Computed values

r2SCAN-L run on Rb4LiH5 in R-3m finished: computed bandgap = 3.1 eV
evGW@r2SCAN run on Cs2Rb2AuI3 in Cmmm finished: computed bandgap = 6.1 eV
PBEsol run on dolomite-type SrMgC2O6, (0001) plane strained biaxially by -1% finished: computed bandgap = 5.0 eV
WC run on Ba3Zn3SbAs2H3 in No. 146 finished: computed bandgap = 1.0 eV
r²SCAN run on NaYBi2O6 (sodium yttrium bismuth oxide) in No. 146 finished: computed bandgap = 1.2 eV
WC run on intermetallic YHfCu4 in No. 123 finished: computed bandgap = 0.0 eV
r2SCAN+SOC run on Al5N2As3 in R3m finished: computed bandgap = 0.0 eV
PBEsol run on AlInSi2O7 in No. 5 finished: computed bandgap = 3.5 eV
HSEsol run on wurtzite ZnO, [0001]–[1-100] shear strain: +2.25% finished: computed bandgap = 2.4 eV [experiment: unstrained ZnO (adamantine, P63mc): band gap = 3.3 eV (300 K)]
HSE06 run on PdAl in Pmmn, on the lattice of NiAl finished: computed bandgap = 0.0 eV
LAK run on intermetallic Ti2Ag in No. 139, uniaxially strained by -1.5% along [001] finished: computed bandgap = 0.0 eV
EV93 run on MgGeN2 in No. 166, (10-10) plane strained biaxially by -2% finished: computed bandgap = 2.9 eV [experiment: MgGeN2 (Pna21): band gap = 4.28 eV (film, optical transmittance)]
r2SCAN+SOC run on intermetallic Pt3In in No. 194 finished: computed bandgap = 0.0 eV [experiment: Pt3In (Cu3Au type, Pm-3m): band gap = 0 eV (a metal, no gap)]
rVV10 run on CdSn3O4 in Amm2 finished: computed bandgap = 0.0 eV
optPBE-vdW run on TeSe2 in C2/m, +2% uniaxial strain along [001] (remark: doubtful: the gap is so narrow that the bands may be crossed or inverted) finished: computed bandgap = 0.1 eV
DD-PBE0 run on PbMg3SSe3 in No. 25 finished: computed bandgap = 2.0 eV
HSE12+SOC run on intermetallic AuPd2Sn in No. 123, in the AuAg2Sn lattice finished: computed bandgap = 0.0 eV
GW (G0W0 from r2SCAN) run on CaGa2As2O7 in No. 155 finished: computed bandgap = 6.3 eV
rMS-RPBEl run on Ti2Cu4Ni2B (titanium copper nickel boride) in No. 139 finished: computed bandgap = 0.0 eV
HSE06 run on Zn6TiO8 in Fm-3m, -1.5% uniaxial strain along [111] finished: computed bandgap = 3.3 eV
r2SCAN+D3(BJ) run on YAlSe3 (yttrium aluminum selenide) in No. 160 finished: computed bandgap = 1.6 eV
M06-HF run on MgZn3S4 in P-43m, -1.5% biaxial strain in the (001) plane finished: computed bandgap = 8.5 eV [experiment: Zn0.75Mg0.25S (alloy, P63mc): band gap = 3.95 eV (film, 300 K, optical transmission)]
HLE17 run on KAgZn3O4 (potassium silver zinc oxide) in No. 8, (010) plane strained biaxially by +2.4% finished: computed bandgap = 1.2 eV
PBEsol run on LiClF2 in No. 166 finished: computed bandgap = 1.6 eV
LDA run on KHgBiBr3Cl3 in No. 1 finished: computed bandgap = 2.5 eV
rVV10 run on Pb7SnSe8 (lead tin selenide) in No. 123 finished: computed bandgap = 0.0 eV
HSE06 run on Ca2InGaP2 (calcium indium gallium phosphide) in No. 99, under 3 GPa finished: computed bandgap = 0.0 eV
r²SCAN run on KMgTlF4 (potassium magnesium thallium fluoride) in No. 107 finished: computed bandgap = 4.4 eV
HSEsol run on Ca2Y2AgAuTe6 in No. 38, (001) plane strained biaxially by -2% finished: computed bandgap = 1.1 eV
r²SCAN run on beta-Ga2O3, (100) plane strained biaxially by -2.4% finished: computed bandgap = 3.1 eV [experiment: unstrained Ga2O3 (beta, monoclinic, C2/m): band gap = 4.6 eV (powder, 300 K, diffuse reflectance)]
HSE06 run on TiIrGe in P-6m2, -1.5% uniaxial strain along [0001] finished: computed bandgap = 0.0 eV [experiment: unstrained TiIrGe (Pnma): band gap = 0 eV (a metal, no gap)]
TASK run on CdZnSn2As4 in I-4, at 6 GPa finished: computed bandgap = 1.0 eV